Simulation summary

InGa3AsSb3 (P3m1, no. 156) / DFT (PBEsol) / theoretical Eg 0.00 eV
Pt-Ni compound Pt7Ni2 (P-31m, no. 162), at a pressure of 7.5 GPa / HSE06 hybrid DFT / theoretical Eg 0.00 eV
Ba2TaSnO6 (P4/mmm), -0.75% uniaxial strain along [110] / HSE06 hybrid DFT / theoretical Eg 0.00 eV
copper indium gallium telluride Cu2InGaTe4 (I-42m, no. 121), +1.5% biaxial (001) strain at constant perpendicular cell length / r²SCAN0 / theoretical Eg 1.46 eV; vs observed: Cu2InGaTe4 (alloy, I-42d): band gap = 1.27 eV (film, optical absorption)
AlB3N4 (P-4m2, no. 115), ε_biax = +3.6% in the (001) plane / B1WC / theoretical Eg 4.24 eV
CsNCO (R3m, no. 160) / PBE0 / theoretical Eg 6.23 eV
YIr2B2 (Fddd) / HSE12s / theoretical Eg 0.00 eV
Rb2ZnGeSe4 (I-42m, no. 121), ε_biax = -3% in the (100) plane / LDA (VWN) / theoretical Eg 1.54 eV
trigonal Se (P3121), +3.38% shear strain between [0001] and [1-100] / r²SCAN-L / theoretical Eg 0.93 eV; vs observed: unstrained Se (hexagonal, P3121): band gap = 1.74 eV (300 K)
copper iodide (C2/m, no. 12) / HSE06+D3(BJ) / theoretical Eg 2.96 eV; vs observed: CuI (F-43m): band gap = 2.95 eV
Sr2H4SeS3 (Cm), -2% uniaxial strain along [001] / GW (G₀W₀@r²SCAN) / theoretical Eg 5.52 eV
A15 V3Ir (Pm-3n), -3% uniaxial strain along [001] / HSE06 hybrid DFT / theoretical Eg 0.00 eV; vs observed: unstrained V3Ir (A15, Pm-3n): band gap = 0 eV (a metal, no gap)
chalcopyrite copper aluminum sulfide / HSE06 hybrid DFT / theoretical Eg 3.15 eV; vs observed: band gap = 3.5 eV (optical absorption and thermoreflectance)
scandium titanium nitride ScTi2N (Cmmm, no. 65) / r2SCAN meta-GGA / theoretical Eg 0.00 eV
indium tungsten oxide In6WO12 (R-3, no. 148), ε_biax = -3% in the (0001) plane / DFT (PBEsol) / theoretical Eg 2.17 eV
CuAu2In (P4/mmm) / MS0 / theoretical Eg 0.00 eV
NiZn2Si (I4/mmm), on the lattice of NiCu2Si / PBEsol+DMFT / theoretical Eg 0.00 eV
lithium niobium sulfide LiNbS3 (R3c, no. 161) / r2SCAN meta-GGA / theoretical Eg 1.08 eV
tin germanide SnGe2 (C2/m, no. 12) / SOGGA / theoretical Eg 0.00 eV
strontium yttrium silver sulfide Sr2YAgS4 (P2/m, no. 10) / DFT-LDA / theoretical Eg 0.80 eV
Cd3ZnTe3S (Pmm2), -1% uniaxial strain along [001] / DFT-LDA / theoretical Eg 0.20 eV
calcium aluminum nitride Ca3AlN3 (P4/mmm, no. 123) / HSEsol / theoretical Eg 0.00 eV
calcium yttrium carbide CaYC4 (Cmmm, no. 65), under uniaxial strain of +3% in the [001] direction / HISS / theoretical Eg 0.00 eV
Zn5Si (P-62m) / DFT-LDA / theoretical Eg 0.00 eV
SrBi2O6 (P-31m), +4.5% biaxial strain in the (10-10) plane, other dimensions held / HSE06 hybrid DFT / theoretical Eg 2.51 eV; vs observed: unstrained SrBi2O6 (P-31m): optical gap = 2.0 eV (diffuse reflectance)
tilasite (CaMgAsO4F) / B1WC / theoretical Eg 5.97 eV
In5Al2Sb7 (R3m) / DFT (PBEsol) (remark: doubtful: the gap is so narrow that the bands may be crossed or inverted) / theoretical Eg 0.04 eV
gallium aluminum phosphide GaAl2P3 (I-4m2, no. 119), uniaxially strained by +2.4% along [001], zero transverse strain / HSE06 hybrid DFT / theoretical Eg 2.25 eV
GaAlNP (R3m), -0.5% biaxial strain in the (0001) plane / r²SCAN+rVV10 / theoretical Eg 0.00 eV
L12 NbRh3, -3% biaxial (111) strain at constant perpendicular cell length / HISS / theoretical Eg 0.00 eV
aluminium niobate (F-43m, no. 216) / DD-r²SCANH / theoretical Eg 9.27 eV
ordered Al0.5Ga0.5Te (Cm, no. 8) / HSE06+D3(BJ) / theoretical Eg 2.00 eV